Measurements on Ag (Fm-3m) find a longitudinal speed of sound of 3.71 km/s, a transverse speed of sound of 1590 m/s (from measured elastic properties) and a Debye temperature of 225 K (fcc, bulk value).
Q: What does PET-MAD-S 1.6 (machine-learned potential) give for fcc Ag?
A: The longitudinal wave velocity of the polycrystalline aggregate is 3.477 km s⁻¹, the speed of sound (shear waves, polycrystal) is 1.712 km s⁻¹ and the Debye temperature from elastic wave velocities is 220.6 K.

Task: estimate the rVV10 result for Se incorporated on the Te sublattice in hexagonal WZrS2Te2 [P-6m2] (on 1 of 8 sublattice sites).
Answer: substitutional energy -0.62 eV

Task: estimate the r²SCAN result for monoclinic Cs2Te3 [Cc].
Answer: computed largest energy gap near the Fermi level 0.732 eV and computed HOMO-LUMO gap 0.732 eV

Task: estimate the r²SCAN result for a neutral Ti-on-Zr antisite in ZrTiN2 [R-3m] (28-atom cell).
Answer: DOS within ~0.4 eV of EF 0.400 states/eV per atom

Task: estimate the GGA-PBE result for the (001) surface of KSbSe2 [P2/c] (12.5 Å film).
Answer: surface energy γ 0.11 J m-2

Q: What does GGA-PBEsol give for Te incorporated on the P sublattice in tetragonal ordered GaSb0.5P0.5 [P-4m2] (on 1 of 8 sublattice sites)?
A: The substitutional energy is 0.53 eV.

Task: estimate the GGA-PBEsol result for monoclinic RhPtCo3Al10 [Pm].
Answer: unit cell dimension a 4.978 Å, lattice constant b 4.158 Å and c lattice constant 11.51 Å

Q: What does GGA-PBE give for P incorporated on the Si sublattice (site 2 of 3) in moissanite-6H (SiC) (on 1 of 24 sublattice sites)?
A: The unit cell dimension a is 3.092 Å, the c lattice constant is 15.14 Å, the average distance from the dopant site to its 4 nearest neighbors is 1.840 Å and the relative change in mean atomic volume is -0.459 %.

Task: estimate the PBEsol0 result for trigonal Pb3Sn2GeP6 [P31m] (remark: doubtful: it includes the strain energy of another functional's geometry).
Answer: ΔE_mix vs. P3m1 PbSnP2 and P3m1 PbGeP2 -4.475 meV/atom

Task: estimate the GGA-PBEsol result for a neutral Pb-on-S antisite in SnPb3SSe2Te [Pmmm] (32-atom cell).
Answer: average outward breathing displacement of the defect's nearest neighbours 0.106 Å and largest displacement magnitude among host-lattice atoms 0.137 Å

Task: estimate the DFT-LDA result for the neutral In vacancy (site 3 of 4) in rhombohedral ordered InAl0.75Ga0.25Se3 [R3] (40-atom supercell, elemental reference states) (remark: doubtful: it includes the strain energy of another functional's geometry).
Answer: E_f 4.13 eV

Task: estimate the GGA-PBEsol result for trigonal ordered In0.5Ga0.5P0.5As0.5 (11-20) [P3m1] (4.1-Å-thick slab).
Answer: mean nearest-neighbor separation 2.375 Å, slab thickness between the outermost nuclei 2.871 Å and shortest nearest-neighbor distance 2.292 Å

In the lab, undoped Zr0.5Ti0.5O2 (alloy, Pbcn) shows a band gap of 3.65 eV (diffuse reflectance at room temperature).
Q: What does PBEsol0 give for Hf incorporated on the Zr sublattice in orthorhombic ordered Zr0.5Ti0.5O2 [Pnc2] (on 1 of 4 sublattice sites)?
A: The computed largest energy gap near the Fermi level is 5.480 eV and the computed HOMO-LUMO gap is 5.480 eV.

Q: What does PBE+D3(BJ) give for In3GaTeSe3 [Cm]?
A: The computed Eg is 0.31 eV.

Task: estimate the GGA-PBE result for trigonal InGa2Al3Sb6 (10-10) [P31m] (6.7-Å-thick slab).
Answer: ionization potential (IP) 5.01 eV

Q: What does rev-vdW-DF2 give for a sheet of rhombohedral InSe [R3m] (thickness 1 layer)?
A: The ionization potential (IP) is 6.16 eV.